{"compound": "Na₄NiPdAs₄", "space_group": "C2/m, No. 12", "method": "PET-OMat-S (machine-learned potential)", "Voigt–Reuss–Hill shear modulus [GPa]": 14.12, "E_Hill [GPa]": 36.29, "Poisson's ratio (Hill)": 0.285, "v_L (polycrystal) [km s⁻¹]": 3.364, "v_t (polycrystal) [km s⁻¹]": 1.843, "Debye temperature derived from elastic moduli [K]": 217.5}
{"compound": "wurtzite SiGe", "space_group": "P6₃mc, No. 186", "method": "Tersoff (force field)", "Voigt–Reuss–Hill shear modulus [GPa]": 56.95, "E_Hill [GPa]": 140.1, "energy relative to zinc blende [meV per atom]": 0.00}
{"compound": "InB₂AlN₄", "space_group": "P4̄m2, No. 115", "method": "MACE-MPA-0 (machine-learned potential)", "Voigt–Reuss–Hill shear modulus [GPa]": 110.0, "E_Hill [GPa]": 283.2, "C11 [GPa]": 438.2, "C12 [GPa]": 59.02, "C13 [GPa]": 162.8, "C33 [GPa]": 352.2}
{"compound": "wurtzite ZnTe", "method": "PBEsol", "Voigt–Reuss–Hill shear modulus [GPa]": 23.68, "E_Hill [GPa]": 61.37, "C11 [GPa]": 84.33, "C12 [GPa]": 37.41, "C13 [GPa]": 27.12, "lab value": "ZnTe (F-43m): shear modulus 23.4 GPa, Young's modulus 60 GPa (polycrystal, 298 K)"}
{"compound": "Ag₂Hg", "space_group": "P6̄m2, No. 187", "method": "PET-OMAD-S (machine-learned potential)", "Voigt–Reuss–Hill shear modulus [GPa]": 15.17, "E_Hill [GPa]": 43.16, "total energy with respect to the P6/mmm structure [meV per atom]": -28.13, "Poisson's ratio (Hill)": 0.423, "v_L (polycrystal) [km s⁻¹]": 3.006, "v_t (polycrystal) [km s⁻¹]": 1.098}
{"compound": "Ca₂NiWO₆", "space_group": "Fm3̄m, No. 225", "method": "MACE-MPA-0 (machine-learned potential)", "Voigt–Reuss–Hill shear modulus [GPa]": 75.48, "E_Hill [GPa]": 195.9, "C11 [GPa]": 273.3, "C12 [GPa]": 105.5, "C44 [GPa]": 70.36}
{"compound": "Sn₂GeSiN₄", "space_group": "Cm, No. 8", "method": "PET-OMat-S (machine-learned potential)", "Voigt–Reuss–Hill shear modulus [GPa]": 80.51, "E_Hill [GPa]": 194.4, "highest Gamma-point phonon wavenumber of the calculated cell [1/cm]": 865.0}
{"compound": "Y4AsO4Cl", "space_group": "C2/m", "method": "SevenNet-l3i5 (machine-learned potential)", "Voigt–Reuss–Hill shear modulus [GPa]": 29.04, "E_Hill [GPa]": 76.82}
{"compound": "Sc2GaAlO6", "space_group": "R3", "method": "MACE-MPA-0 (machine-learned potential)", "Voigt–Reuss–Hill shear modulus [GPa]": 84.44, "E_Hill [GPa]": 220.1, "C11 [GPa]": 322.0, "C12 [GPa]": 149.7, "C13 [GPa]": 110.4, "C33 [GPa]": 300.7}
{"compound": "BaCaSn₂O₆", "space_group": "P4/mmm, No. 123", "method": "SevenNet-0 (machine-learned potential)", "Voigt–Reuss–Hill shear modulus [GPa]": 72.73, "E_Hill [GPa]": 185.5, "C11 [GPa]": 251.4, "C12 [GPa]": 85.62, "C13 [GPa]": 76.85, "C33 [GPa]": 257.4}
{"compound": "cubic GeTe", "space_group": "Fm-3m", "method": "PBEsol", "Voigt–Reuss–Hill shear modulus [GPa]": 46.74, "E_Hill [GPa]": 110.0, "C11 [GPa]": 175.8, "C12 [GPa]": -2.74, "C44 [GPa]": 29.37, "lab value": "GeTe (R3m): shear modulus 23.4 GPa (ultrasonic pulse-echo time of flight); GeTe (rhombohedral, R3m): Young's modulus 58.5 GPa (ceramic, 300 K, derived from ultrasonic sound velocities)"}
{"compound": "La₂MnSiO₆", "space_group": "P1̄, No. 2", "method": "SevenNet-l3i5 (machine-learned potential)", "remark": "not the ground state", "Voigt–Reuss–Hill shear modulus [GPa]": 44.48, "E_Hill [GPa]": 122.0, "Poisson's ratio (Hill)": 0.371, "v_L (polycrystal) [km s⁻¹]": 5.866, "v_t (polycrystal) [km s⁻¹]": 2.653, "Debye temperature derived from elastic moduli [K]": 389.0}
{"compound": "InGaAlP3", "space_group": "P3m1", "system": "on the lattice of InGaAlAs3", "method": "PET-MAD-S 1.6 (machine-learned potential)", "Voigt–Reuss–Hill shear modulus [GPa]": 38.28, "E_Hill [GPa]": 90.50, "C11 [GPa]": 102.0, "C12 [GPa]": 23.01, "C13 [GPa]": 15.28, "C33 [GPa]": 115.7}
{"compound": "Sn3Si5", "space_group": "P3m1", "method": "PET-OMAD-S (machine-learned potential)", "Voigt–Reuss–Hill shear modulus [GPa]": 27.86, "E_Hill [GPa]": 72.81, "C11 [GPa]": 96.62, "C12 [GPa]": 45.79, "C13 [GPa]": 38.33, "C33 [GPa]": 130.3}
{"compound": "YAl2N3", "space_group": "P-3m1", "method": "PBE", "Voigt–Reuss–Hill shear modulus [GPa]": 115.4, "E_Hill [GPa]": 290.4, "C11 [GPa]": 372.7, "C12 [GPa]": 131.9, "C13 [GPa]": 79.99}
{"compound": "TiWCo₄", "space_group": "F4̄3m, No. 216", "method": "EAM (force field)", "Voigt–Reuss–Hill shear modulus [GPa]": 75.81, "E_Hill [GPa]": 201.2, "C11 [GPa]": 273.3, "C12 [GPa]": 154.1, "C44 [GPa]": 89.05, "Poisson's ratio (Hill)": 0.327}
{"compound": "Pb₂Zn₂SSe₃", "space_group": "Pm, No. 6", "method": "SevenNet-l3i5 (machine-learned potential)", "Voigt–Reuss–Hill shear modulus [GPa]": 12.91, "E_Hill [GPa]": 35.07, "Poisson's ratio (Hill)": 0.359, "v_L (polycrystal) [km s⁻¹]": 3.079, "v_t (polycrystal) [km s⁻¹]": 1.445, "Debye temperature derived from elastic moduli [K]": 160.8}
{"compound": "Pt", "space_group": "Fm-3m", "method": "PET-MAD-S 1.6 (machine-learned potential)", "Voigt–Reuss–Hill shear modulus [GPa]": 29.00, "E_Hill [GPa]": 83.26, "C11 [GPa]": 242.2, "C12 [GPa]": 201.1, "C44 [GPa]": 36.51, "lab value": "shear modulus 61 GPa (fcc, commercial purity), Young's modulus 168 GPa (isotropic), C11 347 GPa (cubic, single crystal, 298 K), C12 250.7 GPa (fcc, 298 K), C44 76.5 GPa (fcc)"}
{"compound": "SnGe₃Si₂N₈", "space_group": "Pm, No. 6", "method": "MACE-MPA-0 (machine-learned potential)", "Voigt–Reuss–Hill shear modulus [GPa]": 63.99, "E_Hill [GPa]": 170.4}
{"compound": "Hf₂TiVO₈", "space_group": "Cm, No. 8", "method": "MACE-MPA-0+D3(BJ) (machine-learned potential)", "Voigt–Reuss–Hill shear modulus [GPa]": 41.58, "E_Hill [GPa]": 113.2, "Poisson's ratio (Hill)": 0.361, "v_L (polycrystal) [km s⁻¹]": 5.625, "v_t (polycrystal) [km s⁻¹]": 2.623, "Debye temperature derived from elastic moduli [K]": 370.5}
{"compound": "SiSSe", "space_group": "P3m1, No. 156", "method": "PET-MAD-S 1.6+D3(BJ) (machine-learned potential)", "Voigt–Reuss–Hill shear modulus [GPa]": 30.35, "E_Hill [GPa]": 75.50, "C11 [GPa]": 174.3, "C12 [GPa]": 53.84, "C13 [GPa]": 7.00, "C33 [GPa]": 51.90}
{"compound": "wurtzite InAs", "space_group": "P63mc", "method": "PET-OMAD-S (machine-learned potential)", "Voigt–Reuss–Hill shear modulus [GPa]": 24.31, "E_Hill [GPa]": 63.15, "C11 [GPa]": 86.50, "C12 [GPa]": 39.99, "C13 [GPa]": 29.89, "C33 [GPa]": 98.68, "lab value": "InAs (F-43m): shear modulus 28 GPa, Young's modulus 74 GPa"}
{"compound": "PtPd3GeSi3", "space_group": "Pm", "method": "MACE-MPA-0 (machine-learned potential)", "Voigt–Reuss–Hill shear modulus [GPa]": 56.46, "E_Hill [GPa]": 149.8, "Poisson's ratio (Hill)": 0.326, "v_L (polycrystal) [km s⁻¹]": 4.895, "v_t (polycrystal) [km s⁻¹]": 2.485, "Debye temperature derived from elastic moduli [K]": 334.4}
{"compound": "ZrNiSi₂", "space_group": "P4/mmm, No. 123", "method": "MACE-MPA-0 (machine-learned potential)", "Voigt–Reuss–Hill shear modulus [GPa]": 60.02, "E_Hill [GPa]": 160.3, "C11 [GPa]": 200.3, "C12 [GPa]": 143.3, "C13 [GPa]": 129.8, "C33 [GPa]": 261.5}